When ordered MgSi0.5Ge0.5As2 (I-4) is calculated with PET-OMat-S (machine-learned potential), the shear modulus (VRH average) is 27.43 GPa, the Hill-averaged Young's modulus is 70.38 GPa, the elastic modulus C11 is 84.88 GPa, the elastic modulus C12 is 40.35 GPa, the elastic modulus C13 is 42.61 GPa and the elastic modulus C33 is 68.05 GPa.
We ran DFT-r2SCAN on ZrTiIr (Imma) and found that its E_f is -0.85 eV atom⁻¹.
When Al6WO12 (R-3) is calculated with DFT-r2SCAN, the harmonic average of the effective mass of holes over crystal directions is 1.017 mₑ.
When white tin (tin) (under biaxial strain of -1% in the (110) plane) is calculated with r²SCAN+rVV10, the volume per atom is 26.7 Å³/atom. As measured, unstrained Sn (I41/amd) has a volume of 27.05 Å³/atom (diffraction).
When Zn5CdTe6 (P31m) is calculated with M05-2X, the calculated minimum vertical band gap is 4.681 eV.
We ran DFT-PBEsol on orthorhombic osmium diboride (at 1.5 GPa) and found that its EPC constant λ is 0.466 and its mean free path l_e of conduction electrons at 300 K is 6.746 nm. In experiments on OsB2 (orthorhombic, Pmmn) at ambient pressure, the electron–phonon coupling constant is 0.41 (ceramic, by McMillan's formula, heat capacity and Tc).
We ran PET-OMat-S (machine-learned potential) on Hf2RuZn (P4/mmm) and found that its B_0 is 142 GPa.
When Y2Pt3PdAl2 (P3m1) is calculated with DFT-r2SCAN, the volume per atom is 18.7 Å³/atom.
We ran SevenNet-0 (machine-learned potential) on ordered K1.5Na0.5Te (P-4m2) and found that its volume per atom is 43.5 Å³/atom.
We ran HSE03 on BaCu2As2 (P4/nmm) and found that its density of states within about 0.2 eV of the Fermi energy is 0.333 states/eV per atom.
When Ti3W3Al2C4 (P-3m1) is calculated with DFT-r2SCAN, the E_f is -0.42 eV atom⁻¹.
We ran DFT-HSE06 on Cs2PdS2 (Immm) (remark: doubtful) and found that its electron band mass is 1.30 mₑ.
We ran rVV10 on trigonal selenium (+2% axial strain in the [0001] direction) and found that its lowest q = 0 optical phonon frequency ν_opt (minus sign if imaginary) is 112.1 cm-1, its average lattice thermal conductivity at 300 K is 2.803 W/(m·K), its phonon thermal conductivity κ_ph in the plane normal to c at 300 K is 1.643 W/(m·K), its lattice thermal conductivity in the c direction at 300 K is 5.123 W/(m·K) and its Tr(κ_L)/3 at 300 K with zero isotopic mass variance is 2.868 W/(m·K). In experiments on unstrained Se (P3221), the thermal conductivity is 1.3 W/(m K) (in the basal plane, 300 K, recommended value from a compilation of measurements). In experiments on unstrained Se (gray (trigonal), P3121), the thermal conductivity is 4.52 W/(m K) (along c, 298 K). In experiments on unstrained Se (hexagonal, P3121), the thermal conductivity is 2.04 W/(m K) (298 K).
We ran PET-MAD-S 1.6 (machine-learned potential) on Li4SrSb2 (R-3m) and found that its volume per atom is 23.2 Å³/atom.
We ran PET-OMat-S+D3(BJ) (machine-learned potential) on tetragonal copper cadmium germanium selenide and found that its lowest q = 0 optical phonon frequency ν_opt (minus sign if imaginary) is 35.99 cm-1.
When NaYSe2 (P-3m1) is calculated with DFT-r2SCAN, the volume per atom is 25.9 Å³/atom.
We ran DFT-HSE06 on TaTiMo10 (P-1) and found that its volume per atom is 15.6 Å³/atom.
We ran MACE-MPA-0 (machine-learned potential) on CsKPb2O3 (C2) and found that its volume per atom is 26.2 Å³/atom.
We ran DFT-PBEsol on LaAgF4 (P4/mmm) and found that its low-frequency dielectric constant is 10.6.
When VMoSe4 (P-6m2) is calculated with rVV10 (remark: without LO-TO splitting), the maximum zone-center phonon frequency (no LO-TO splitting) is 326 cm-1.
When TiSe (titanium monoselenide) (P63/mmc) is calculated with PBEsol+DMFT, the largest local d moment surviving at long times in the paramagnet is 0.187 μB, the largest equal-time local magnetic moment of any d shell is 1.651 μB and the quasiparticle mass renormalisation is 1.290.
We ran rev-vdW-DF2 on CaPtZn2 (P4/mmm) and found that its E_f is -0.39 eV atom⁻¹.
We ran r²SCAN+D3(BJ) on Sn3TeS3Se2 (Cm) (remark: without LO-TO splitting) and found that its maximum zone-center phonon frequency (no LO-TO splitting) is 308 cm-1.
When ordered ZnS0.75Te0.25 (R3m) (-4.5% axial strain in the [0001] direction) is calculated with DFT-PBEsol, the energy relative to the unstrained structure is 14.80 meV per atom and the uniaxial tensile stress (negative in compression) is -4.849 GPa.
We ran DFT-r2SCAN on Mg2CdZn2S5 (I-4m2) and found that its electron band mass is 0.23 mₑ.
When SrCu3O4 (Cmmm) (-0.5% axial strain in the [010] direction) is calculated with DFT-r2SCAN, the net magnetization is 0.12 μ_B/atom.
When LiAgMoO4 (I-4) is calculated with SevenNet-0 (machine-learned potential), the volume per atom is 16.6 Å³/atom.
We ran CHGNet 0.3.0 (machine-learned potential) on Co5Pd (P-3m1) (at 15 GPa) and found that its lowest q = 0 optical phonon frequency ν_opt (minus sign if imaginary) is 52.93 cm-1.
We ran TASK on SrCaAuSb (F-43m) and found that its harmonic average of the effective mass of holes over crystal directions is 0.150 mₑ.
When Hf3ZrCN3 (Pm-3m) (under biaxial strain of +1.6% in the (110) plane) is calculated with DFT-HSE06, the volume per atom is 12.1 Å³/atom.
We ran WC on Ti3Pt3Sn2Si (P3m1) and found that its calculated energy gap is 0.77 eV.
We ran DFT-r2SCAN on Y2HfO3 (I4/mmm) (on the lattice of Y2HfN3) and found that its mean nearest-neighbour distance is 2.314 Å and its average of the 6 shortest interatomic distances from the O site is 2.385 Å.